compound & symmetry & system & observed & functional & remark & result \\
\hline
rutile FeF$_{2}$ & P4$_{2}$/mnm, no. 136 & constrained to the MnF$_{2}$ lattice & unstrained FeF2 (rutile, P42/mnm): ordered moment 3.93 μB (single crystal, for Fe, high-energy nonresonant magnetic x-ray diffraction) & PBEsol & - & maximum atom-resolved spin moment 3.327 μ_B \\
Nb3MoN4 & Pmm2 & +1.5% uniaxial strain along [010] & - & PBEsol & - & average volume per atom 10.5 Å3/atom \\
K$_{2}$MoO$_{4}$ & Fd$\bar{3}$m, no. 227 & - & - & PBEsol & - & reciprocal of the direction-averaged inverse hole effective mass 2.912 m_e \\
beta-Si3N4 & P63/m & started as P63/m & static permittivity 7.9 (β, ceramic, 298 K) & r2SCAN & - & ε$_{s}$ 7.7 \\
hexagonal Gd$_{2}$O$_{3}$ & - & - & - & PBEsol & - & reciprocal of the direction-averaged inverse hole effective mass 1.014 m_e; maximum atom-resolved spin moment 6.778 μ_B \\
Cd$_{5}$S$_{3}$Se$_{2}$ & I$\bar{4}$m2, no. 119 & - & - & r2SCAN & - & average volume per atom 26.8 Å3/atom \\
Bi$_{2}$In$_{4}$SeTe$_{8}$ & Cm, no. 8 & - & - & r²SCAN+D3(BJ) & - & formation energy per atom -0.36 eV per atom \\
GeZnO$_{2}$ & P4mm, no. 99 & - & - & rVV10 & - & calculated smallest direct gap 1.932 eV \\
RbInZr$_{2}$O$_{6}$ & I$\bar{4}$2m, no. 121 & at a pressure of 6 GPa & - & MACE-MPA-0+D3(BJ) (machine-learned potential) & - & average volume per atom 13.2 Å3/atom \\
MgSnO$_{3}$ & R32, no. 155 & - & MgSnO3 (phase not stated): optical gap 3.38 eV (film, direct allowed, spray-deposited from 1:1 Mg:Sn solution, annealed at 500 C, Tauc plot) & PBEsol & - & calculated bandgap energy 2.27 eV \\
Sr$_{2}$GaTaO$_{6}$ & C2/m, no. 12 & - & - & PBE & - & density ρ 6.838 g/cm^3; average nearest-neighbor distance 2.116 Å; cell parameter a 9.757 Å; b-axis lattice constant 5.636 Å; c 5.657 Å; ∠(a, c) of the conventional cell 125.4 deg \\
LaLuF$_{6}$ & P2/m, no. 10 & - & - & LDA & - & calculated smallest direct gap 6.326 eV \\
1T-HfSe$_{2}$ & - & (0001) biaxial strain, ε = -3% & unstrained HfSe2 (P-3m1): a = 3.75, c = 6.16 Å (X-ray diffraction), density 7.46 g/cm³ & PBE+D3(BJ) & - & cell parameter a 3.604 Å; c 6.135 Å; density ρ 8.094 g/cm^3; average nearest-neighbor distance 2.649 Å; distance from selenium to the closest atom in its first coordination shell 2.649 Å; distance from Se to its farthest first-shell neighbor 2.649 Å \\
Li$_{2}$ClI & R$\bar{3}$m, no. 166 & - & - & RPBE & - & average volume per atom 23.5 Å3/atom \\
tetragonal Pt$_{2}$Si & - & (110) plane strained biaxially by +3.6%, remaining dimensions unchanged & - & PBEsol & - & density of electronic states g(E) within roughly 0.2 eV on either side of the Fermi level 0.263 states/eV per atom; average Fermi velocity 10.28 10⁵ m/s; strain energy 59.86 meV per atom; half-trace of the in-plane stress tensor (compression negative) 15.87 GPa \\
bcc Fe & - & (001) biaxial strain, ε = -1% & unstrained Fe (bcc, Im-3m): ordered moment 2.22 μB (for Fe, polarised neutron diffraction) & PBE & - & density of electronic states g(E) within roughly 0.2 eV on either side of the Fermi level 0.966 states/eV per atom; average Fermi velocity 3.990 10⁵ m/s; spin polarization around the Fermi energy 45.84 %; maximum atom-resolved spin moment 2.166 μ_B; strain energy 1.954 meV per atom; half-trace of the in-plane stress tensor (compression negative) -2.594 GPa \\
fluorite-type GeO$_{2}$ & - & - & GeO2 (amorphous, vitreous): density 3.637 g/cm³ (298 K) & PBEsol & - & density ρ 6.382 g/cm^3; average nearest-neighbor distance 2.068 Å; cell parameter a 4.775 Å; min. NN distance for Ge 2.068 Å \\
BaPbTi$_{2}$O$_{6}$ & P4/mmm, no. 123 & constrained to the BaPbZr$_{2}$O$_{6}$ lattice & - & PBE+U & doubtful & reciprocal of the direction-averaged inverse hole effective mass 1.659 m_e \\
NiSe & F-43m & on the lattice of CuSe & - & WC & - & density of electronic states g(E) within roughly 0.2 eV on either side of the Fermi level 1.113 states/eV per atom; average Fermi velocity 4.827 10⁵ m/s; maximum atom-resolved spin moment 0.000 μ_B \\
Mg3PdCu8 & P-4m2 & - & - & PBEsol & - & cell parameter a 4.829 Å; c 6.937 Å; density ρ 7.060 g/cm^3; average nearest-neighbor distance 2.536 Å; distance from copper to the closest atom in its first coordination shell 2.404 Å; distance from Cu to its farthest first-shell neighbor 2.868 Å \\
HfZrCrN$_{3}$ & P3m1, no. 156 & - & - & AM05 & not the ground state; doubtful: it includes the strain energy of another functional's geometry & formation energy per atom -1.56 eV per atom \\
AgAl$_{3}$ & R$\bar{3}$m, no. 166 & - & - & r2SCAN & - & calculated bandgap energy 0.00 eV \\
Sb$_{2}$S$_{3}$ & - & two-dimensional crystal & - & LDA & - & CBM depth below vacuum 5.16 eV \\
WMo$_{3}$S$_{4}$Se$_{4}$ & Pm, no. 6 & (001) biaxial strain, ε = -3% & - & PBE+D3(BJ) & - & cell parameter a 5.391 Å; b-axis lattice constant 3.116 Å; c 12.65 Å; density ρ 7.156 g/cm^3; average nearest-neighbor distance 2.424 Å; distance from selenium to the closest atom in its first coordination shell 2.506 Å \\
Hf$_{2}$ZrTiS$_{8}$ & P2/m, no. 10 & (001) plane strained biaxially by -3%, remaining dimensions unchanged & - & PBE+D3(BJ) & - & strain energy 22.09 meV per atom; half-trace of the in-plane stress tensor (compression negative) -5.855 GPa \\
In5PAs4 & I-4m2 & - & - & PBEsol & - & average volume per atom 27.6 Å3/atom \\
Mo & Im-3m & - & - & PBE & - & density of electronic states g(E) within roughly 0.2 eV on either side of the Fermi level 0.620 states/eV per atom; average Fermi velocity 7.938 10⁵ m/s \\
Ge$_{2}$SSe & - & two-dimensional crystal & - & PBE & - & ionization potential (IP) 4.30 eV \\
Si3Ge2Sn & Imm2 & -1.2% biaxial strain in the (001) plane & - & r2SCAN & - & strain energy 3.206 meV per atom; half-trace of the in-plane stress tensor (compression negative) -1.798 GPa \\
WMo$_{5}$N$_{6}$ & C2/m, no. 12 & - & - & PBE & - & density of electronic states g(E) within roughly 0.4 eV on either side of the Fermi level 0.484 states/eV per atom \\
Ga$_{2}$AlNSb$_{2}$ & Imm2, no. 44 & - & - & LDA & - & density of electronic states g(E) within roughly 0.2 eV on either side of the Fermi level 0.281 states/eV per atom \\
Ba$_{2}$LaCu$_{2}$NbO$_{8}$ & P4/mmm, no. 123 & - & - & r2SCAN & - & formation energy per atom -2.64 eV per atom \\